Calculated properties

orthorhombic Sr$_2$Si
functional: r²SCAN+rVV10
ΔH$_f$: -0.48 eV per atom
expt.: formation enthalpy -119.1 kJ/mol (powder, 298 K, Knudsen effusion mass spectrometry and weight loss)

orthorhombic Ba$_2$SeO$_5$ in Fmm2
functional: HSE06
computed smallest direct gap: 4.37 eV